We ran DFT-PBEsol on Si at the Pt position (site 2 of 2) in FePt3 (P4/mmm) (site fraction 1/24) and found that its energy of substitution is -1.06 eV. We ran PET-OMat-S (machine-learned potential) on an ordered Cd0.25Zn0.75Se0.5Te0.5(11-20) slab (R3m) (slab thickness = 4.2 Å) and found that its surface energy per unit area is 0.18 J/m2. We ran DFT-PBEsol on a TiIrO4(010) slab (Pmn21) (slab thickness = 9.1 Å) and found that its surface energy per unit area is 1.00 J/m2. When the neutral Mg self-interstitial in SrMgIrO6 (P312) (supercell of 27 atoms) is calculated with DFT-r2SCAN, the electronic density of states near the Fermi level (within about 0.4 eV) is 0.588 states/eV per atom. When Co2Pd3Pt5Cu6 (P1) is calculated with EAM (force field), the volume per atom is 13.2 Å^3/atom. When a neutral vacant Cd site (site 2 of 3) in Cd2HgTe3 (P-4m2) (supercell of 24 atoms) is calculated with DFT-r2SCAN, the average outward movement of the atoms coordinating the defect site is -0.250 angstrom and the largest displacement of a host atom is 0.262 angstrom. We ran r2SCAN+SOC on neutral antisite Rh on the Zn sublattice in ScRhZn4 (F-43m) (24-atom simulation cell, with respect to the elemental phases) and found that its E_f is 0.57 eV. When Ca2Zn3Ge (Pmc21) is calculated with PET-OMAD-S (machine-learned potential), the volume per atom is 19.9 Å^3/atom. We ran DFT-HSE06 on an alpha-rubidium telluride(010) slab (slab thickness = 5.5 Å) and found that its ⟨d_NN⟩ is 3.475 angstrom, its distance between the top and bottom atomic planes of the slab is 3.345 angstrom and its shortest interatomic distance d_min is 3.469 angstrom. When a neutral H interstitial in Pu2O3 (P-3m1) (30-atom cell, O-rich) is calculated with DFT-r2SCAN (remark: doubtful: it includes the strain energy of another functional's geometry), the E_f is -0.06 eV. We ran DFT-PBEsol on Si at the Ga position (next to 2 As and 2 Sb) in ordered GaAs0.25Sb0.75 (P-4m2) (site fraction 1/16) and found that its computed energy gap between occupied and unoccupied states is 0.000 eV. We ran HISS on a sheet of MoSSe (R3m) (2 layers) (remark: doubtful) and found that its CBM depth below vacuum is 3.63 eV. We ran DFT-HSE06 on SbTeSe (C2/m) and found that its electron effective mass is 0.23 m_e. We ran OFR2 on a (110)-oriented film of Au3In3Sn2 (~10 Å slab cut parallel to the {110} planes of the tetragonal parent structure) and found that its electronic density of states near the Fermi level (within about 0.2 eV) is 0.386 states/eV per atom. We ran DFT-PBEsol on an Y4Sc3(101) slab (I4/mmm) (slab thickness = 3.4 Å) and found that its ⟨d_NN⟩ is 3.263 angstrom, its distance between the top and bottom atomic planes of the slab is 2.876 angstrom and its shortest interatomic distance d_min is 3.111 angstrom. When a (110)-oriented film of LaCN2F (thickness: approx. 13 Å, indexing: ordered cell, substitution: Cl for outermost F) is calculated with DFT-HSE06, the CBM depth below vacuum is 2.82 eV. When Ca2Ag2CoO2S2 (I4/mmm) is calculated with DFT-PBEsol, the computed E_gap is 0.00 eV. When Bi at the Ag position in Ag3NO3Se (R3c) (site fraction 1/12) is calculated with DFT-r2SCAN, the cell parameter a is 8.592 angstrom, the unit-cell edge length c is 11.56 angstrom, the mean dopant–neighbour distance over the 2 closest atoms is 2.436 angstrom and the ΔV/V (per-atom volumes) is 2.914 %. When a Mg2Sc2Cu(110) slab (I4/mmm) (slab thickness = 9.2 Å) is calculated with DFT-HSE06, the electronic density of states near the Fermi level (within about 0.2 eV) is 0.495 states/eV per atom. We ran MACE-MPA-0 (machine-learned potential) on Cu2Pd8Pt (C2/m) and found that its formation energy is -0.05 eV per atom. We ran OFR2 on ruthenium trioxide (RuO3) (P6322) and found that its electronic density of states near the Fermi level (within about 0.4 eV) is 0.451 states/eV per atom. We ran optB88-vdW on a (100)-oriented film of TiPd (≈11 Å thick, Pd → Ni substitution at the outermost Pd sites) and found that its electronic density of states near the Fermi level (within about 0.2 eV) is 1.309 states/eV per atom. We ran DFT-r2SCAN on Cl substituting for Te in Li2BaSiTe4 (I-42m) (1 in 16) and found that its cell parameter a is 7.549 angstrom, its unit-cell edge length c is 8.882 angstrom, its mean dopant–neighbour distance over the 3 closest atoms is 2.727 angstrom and its ΔV/V (per-atom volumes) is -0.826 %. When N at the O position (6-fold site) in hexagonal yttria (P-3m1) (site fraction 1/18) is calculated with BLYP (remark: doubtful: differences from other cells or methods may come from unequal k-meshes, smearings or other settings), the highest spin magnetic moment among all atomic sites is 0.796 μB. When MgHfZn (P4/nmm) is calculated with HSEsol+SOC, the electronic density of states near the Fermi level (within about 0.2 eV) is 0.429 states/eV per atom. When a Sc5S6(010) slab (C2/m) (slab thickness = 5.4 Å) is calculated with DFT-r2SCAN, the ⟨d_NN⟩ is 2.534 angstrom, the distance between the top and bottom atomic planes of the slab is 3.903 angstrom and the shortest interatomic distance d_min is 2.467 angstrom. When a MgZn2O3(110) slab (C2221) (slab thickness = 8.6 Å) is calculated with DFT-HSE06, the ionization energy is 7.01 eV. We ran DFT-HSE06 on Ga at the Zn position (site 2 of 2) in Zn3Ta2O8 (C2/c) (site fraction 1/6) and found that its computed largest spacing between adjacent energy levels near the Fermi level is 4.768 eV and its computed energy gap between occupied and unoccupied states is 0.000 eV. Measurements on undoped Zn3Ta2O8 (C2/c) find a band gap of 4.5 eV (powder, UV-Vis diffuse reflectance). We ran DFT-HSE06 on a (100)-oriented film of SrInP (thickness: approx. 7 Å, indexing: ordered cell, substitution: Ba for outermost Sr) (remark: doubtful) and found that its electronic density of states near the Fermi level (within about 0.2 eV) is 0.389 states/eV per atom. We ran DFT-HSE06 on a SrScIn(100) slab (P4/nmm) (slab thickness = 4.9 Å) and found that its CBM depth below vacuum is 2.35 eV. We ran DFT-PBEsol on CaMg3C6 (Pm) and found that its volume per atom is 13.5 Å^3/atom. We ran DFT-PBEsol on Pd at the Rh position in HfRhCoIn (I-4m2) (site fraction 1/8) and found that its cell parameter a is 4.465 angstrom, its unit-cell edge length c is 6.299 angstrom, its mean dopant–neighbour distance over the 8 closest atoms is 2.744 angstrom and its ΔV/V (per-atom volumes) is 0.324 %.